DFT-PBE predicts that FeNi (Pm-3m) has a volume of 12 Å³ per atom. In the lab, FeNi (P4/mmm) shows a volume of 11.49 Å³/atom (diffraction).
DFT-PBEsol predicts that A15 Nb3Au (+4.5% uniaxial strain along [110]) has a volume of 18 Å³ per atom. As measured, unstrained Nb3Au (Pm-3n) has a volume of 17.73 Å³/atom (diffraction).
SevenNet-l3i5+D3(BJ) (machine-learned potential) gives ZnB2I8 (P-3m1) a volume of 37 Å³ per atom.
PET-OMat-S (machine-learned potential) predicts that CoNi2GeAl2 (P4mm) (-1.2% uniaxial strain along [110]) has a volume of 12 Å³ per atom.
rev-vdW-DF2 predicts that B6N5P (P-6m2) has a volume of 10 Å³ per atom.
PET-OMat-S (machine-learned potential) predicts that ordered AuGaSe0.5Te1.5 (Pmm2) (at 4.5 GPa) has a volume of 23 Å³ per atom.
PET-OMat-S (machine-learned potential) predicts that FeNi2ZnAl2 (Pm) (-1% uniaxial strain along [001]) has a volume of 12 Å³ per atom.
PET-OMat-S (machine-learned potential) predicts that GeSi2O6 (C222) (+1% uniaxial strain along [001]) has a volume of 15 Å³ per atom.
DFT (LDA) gives AlBN2 (C2/m) a volume of 10 Å³ per atom.
PET-OMAD-S (machine-learned potential) predicts that In2GaTe2Se (P3m1) has a volume of 26 Å³ per atom.
DFT-PBEsol predicts that ordered In0.5Al1.5O3 (Cm) has a volume of 11 Å³ per atom.
DFT (r2SCAN) gives FeCoB2 (Pmn21) (-1.5% biaxial strain in the (010) plane) a volume of 8 Å³ per atom.
DFT-PBEsol predicts that AuCuSn2 (Imm2) (-1% biaxial strain in the (010) plane) has a volume of 20 Å³ per atom.
DFT-PBE predicts that SnBi2Se2S (Imm2) (+0.5% uniaxial strain along [010]) has a volume of 28 Å³ per atom.
DFT-PBE gives Ag (at 2 GPa) a volume of 17 Å³ per atom. Measurements on Ag (Fm-3m) at ambient pressure find a volume of 17.05 Å³/atom (293 K, diffraction).
PW91 gives Ba2TiSnO6 (P4/mmm) (+3% biaxial strain in the (110) plane) a volume of 15 Å³ per atom.
MACE-MPA-0 (machine-learned potential) predicts that cubic Laves phase YAl2 (at 2 GPa) has a volume of 20 Å³ per atom.
DFT-PBE predicts that Sc2CS (P3m1) has a volume of 20 Å³ per atom.
DFT (r2SCAN) predicts that CSi7 (Amm2) has a volume of 17 Å³ per atom.
MACE-MPA-0+D3(BJ) (machine-learned potential) predicts that MgI2O6 (P21) has a volume of 15 Å³ per atom.
DFT-PBE predicts that GaAlBSb3 (P3m1) has a volume of 26 Å³ per atom.
DFT (r2SCAN) gives ZrNbRe2 (C2/m) a volume of 17 Å³ per atom.
PET-MAD-S 1.6 (machine-learned potential) gives ordered Mg0.5Hg0.5S (R3m) (-0.8% uniaxial strain along [11-20]) a volume of 24 Å³ per atom.
DFT (LDA) predicts that K2Te (Fm-3m) has a volume of 42 Å³ per atom. In experiments on it, the volume is 45.15 Å³/atom (diffraction).